{"formula": "PdAs2O6", "sg": "P-31m", "xc": "PBE", "density [g/cm³]": 5.918, "mean distance to the nearest neighbour [Å]": 1.915, "lattice constant a [Å]": 4.931, "lattice constant c [Å]": 4.694, "mean distance from the Pd site to its 6 nearest neighbours [Å]": 2.242, "measured": "a = 4.817 Å (5 K, neutron powder diffraction)"}
{"formula": "In2SeS", "case": "sheet, +2.4% biaxial strain in its plane", "xc": "PBE", "remark": "doubtful", "electron affinity [eV]": 4.97}
{"formula": "Cd4SeTe3", "sg": "P3m1, #156", "case": "biaxial ε∥ = +1%, (0001) plane", "xc": "PBEsol", "calculated band gap [eV]": 0.35}
{"formula": "dhcp Pd", "xc": "GFN1-xTB (tight binding)", "shear modulus (Hill average) [GPa]": 13.02, "Young's modulus (Hill average) [GPa]": 37.94, "elastic constant C11 [GPa]": 164.5, "elastic constant C12 [GPa]": 149.0, "elastic constant C13 [GPa]": 130.5, "elastic constant C33 [GPa]": 185.6, "measured": "Pd (Fm-3m): Young's modulus = 123 GPa (polycrystal, conventional grain size); Pd (fcc, Fm-3m): shear modulus = 46.1 GPa"}
{"formula": "kesterite-type Cu2ZnSiSe4", "xc": "PET-OMat-S (machine-learned potential)", "formation energy [eV per atom]": -0.40}
{"formula": "Sc3Ga2N5", "sg": "I4/mmm, #139", "case": "in the unit cell of Sc3In2N5", "xc": "PBEsol", "calculated smallest direct gap [eV]": 0.215}
{"formula": "ZrSSe", "case": "2D form", "xc": "HSE03", "ionization energy [eV]": 6.39}
{"formula": "InP3O9", "sg": "Cc, #9", "xc": "r²SCAN", "remark": "doubtful", "hole mass (harmonic mean over directions) [m_e]": 3.328}